Calculated properties

Within DFT-PBE, a sheet of SnTi₂TeS₂Se₃ (remark: doubtful) is found to have a WF of 5.53 eV.

lonsdaleite (carbon) was studied in DFT-r2SCAN, where its Voigt–Reuss–Hill shear modulus equals 555.4 GPa, its Hill Young's modulus E_H equals 1181 GPa, its C11 equals 1246 GPa, its C12 equals 93.68 GPa and its C13 equals 7.51 GPa. Measurements on C (diamond, Fd-3m) find a shear modulus of 535 GPa (Voigt-Reuss-Hill average) and a Young's modulus of 1200 GPa (298 K).

NaFeSn₂O₆ (C2/c, monoclinic) (spin-polarized, FM) was studied in rSCAN, where its maximum local spin moment equals 4.087 Bohr magnetons.

Within HSE06@PBE, NaBH₈O₇ (P-1, triclinic) is found to have a theoretical lowest direct bandgap of 6.321 eV.

RuPt (R-3m, rhombohedral) (under biaxial strain of +1% in the (0001) plane) was studied in DFT-r2SCAN, where its V/N equals 14.6 A^3/atom.

A sheet of MoVS₃Te (+1.2% equibiaxial in-plane strain) was studied in DFT-PBEsol, where its theoretical bandgap energy equals 0.00 eV.

Within MACE-MPA-0 (machine-learned potential), PtNiSi (P3m1, trigonal) is found to have a C44 of 46.42 GPa, a ν_H of 0.375, a speed of sound (longitudinal, polycrystalline) of 4.469 km s⁻¹, a polycrystalline shear wave velocity of 2.001 km s⁻¹ and a Debye temperature Θ_D from the average sound velocity of 280.4 K.

Within DFT (LDA), VMoO₅ (vanadyl molybdate) (P4/n, tetragonal) (+1.2% shear deformation between [001] and [110]) is found to have a density of states N(E) averaged over approximately E_F ± 0.4 eV of 0.233 states/eV per atom, a spin polarisation of the electronic states near the Fermi level of 24.87 % and a maximum local spin moment of 0.603 Bohr magnetons. In the lab, unstrained VMoO5 (P4/n) shows an ordered moment of 0.41 μB (for V, 2 K, neutron powder diffraction).

Li2Zn (P6/mmm) was studied in DFT-PBE, where its lowest optical-branch frequency at the BZ center (negative for an imaginary mode) equals -70.99 1/cm.

PbCdS₂ (R-3m, rhombohedral) was studied in TPSS, where its E_form equals -0.55 eV atom⁻¹.

Within DFT-PBE, Al₃O₄ (Imma, orthorhombic) is found to have a cell length a of 5.570 Å, a b-axis lattice constant of 6.092 Å, a lattice constant c of 8.128 Å, a crystal density of 3.491 g/cm^3 and an avg. NN distance r_NN of 1.925 Å.

Within PBE+U, LiMgFeF₆ (P-31c, trigonal) is found to have a V/N of 11.0 A^3/atom.

Within DFT-PBE, YLaAl₂O₆ (P-3m1, trigonal) is found to have a directional harmonic mean hole mass ⟨1/m_h*⟩⁻¹ of 1.753 m0.

MgO (F-43m) was studied in DFT-PBE (remark: without LO-TO splitting), where its top zone-centre optical mode equals 479 1/cm. In experiments on MgO (rocksalt, Fm-3m), the highest zone-centre phonon is 396.5 cm⁻¹ (single crystal, 295 K, infrared reflectance).

Within DFT-PBEsol, K₄PbO₄ (P-1, triclinic) (under an applied pressure of 0.5 GPa) is found to have a theoretical lowest direct bandgap of 1.872 eV.

Within DFT-PBEsol, ordered Ge₀.₅Si₀.₅O₂ (I-4m2, tetragonal) is found to have a lowest optical-branch frequency at the BZ center (negative for an imaginary mode) of 256.8 1/cm and a mean electronic dielectric constant ε_∞ of 3.611.

Within DFT-PBE, K₂NaGaP₂ (Ibam, orthorhombic) ([010] axis strained by +3%, remaining dimensions unchanged) is found to have an avg. NN distance r_NN of 2.810 Å, a minimum first-shell distance around P of 2.489 Å and a maximum first-shell P–neighbour separation r_max of 2.489 Å.

Sr2HfSnO6 (P4/mmm) was studied in RPBE, where its theoretical lowest direct bandgap equals 2.686 eV.

Within DFT-r2SCAN, ordered W₀.₅Mo₀.₅N (P-3m1, trigonal) is found to have a density of states N(E) averaged over approximately E_F ± 0.2 eV of 0.432 states/eV per atom and a mean Fermi speed of 7.464 10⁵ m/s.

Within DFT-PBEsol, a sheet of VSn₂S₆ (-1% equibiaxial in-plane strain) (remark: doubtful) is found to have a net spin moment of 0.11 μB/atom.

Within DFT-HSE06, ordered Zr₀.₅Ti₀.₅O₂ (I-4m2, tetragonal) is found to have a theoretical bandgap energy of 3.83 eV. Experiment gives Zr0.5Ti0.5O2 (alloy, Pbcn) a band gap of 3.65 eV (diffuse reflectance at room temperature).

KZn2BO3Cl2 (R32) (+1.6% biaxial strain in the (0001) plane, other dimensions held) was studied in DFT-PBEsol, where its avg. NN distance r_NN equals 1.909 Å, its minimum first-shell distance around O equals 1.384 Å and its maximum first-shell O–neighbour separation r_max equals 1.384 Å.

A sheet of WS₂ (tungsten(IV) sulfide) (+1% equibiaxial in-plane strain) was studied in MACE-MPA-0 (machine-learned potential), where its energy difference ΔE with respect to the unstrained lattice equals 2.586 meV/atom and its average in-plane stress (tensile positive) equals 1.309 N/m.

ordered Ge₀.₂₅Si₀.₇₅O₂ (Cmmm, orthorhombic) (ε_biax = +1.6% in the (001) plane, all other strains zero) was studied in rev-vdW-DF2, where its effective mass of electrons equals 0.39 m0.

NaBaV₂F₁₁ (I4/m, tetragonal) was studied in PBE+U, where its net spin moment equals 0.00 μB/atom.

ordered Sn₁.₅Ge₁.₅N₄ (R3, rhombohedral) was studied in DFT-HSE06, where its theoretical bandgap energy equals 1.66 eV.

ZrVSiGe (Pmm2, orthorhombic) was studied in DFT-PBE, where its density of states N(E) averaged over approximately E_F ± 0.2 eV equals 0.902 states/eV per atom and its mean Fermi speed equals 2.879 10⁵ m/s.

VMoN₂ (P-3m1, trigonal) (under biaxial strain of +3% in the (0001) plane) was studied in CHGNet 0.3.0 (machine-learned potential), where its lowest optical-branch frequency at the BZ center (negative for an imaginary mode) equals -73.42 1/cm.

PdReSe₂Te₂ (Pm, monoclinic) was studied in rev-vdW-DF2, where its V/N equals 22.7 A^3/atom.

Within PET-MAD-S 1.6 (machine-learned potential), GaAlN2 (P3m1) (-1% biaxial strain in the (0001) plane) is found to have a V/N of 10.7 A^3/atom.

SnGeSb4Se8 (Cm) (+1% uniaxial strain along [100]) was studied in DFT-PBE, where its cell length a equals 13.14 Å, its b-axis lattice constant equals 5.782 Å, its lattice constant c equals 11.81 Å, its crystal density equals 5.296 g/cm^3, its avg. NN distance r_NN equals 2.668 Å and its minimum first-shell distance around Sb equals 2.629 Å.

Within DFT-PBEsol, a sheet of WSSe is found to have an E_form of -0.74 eV atom⁻¹.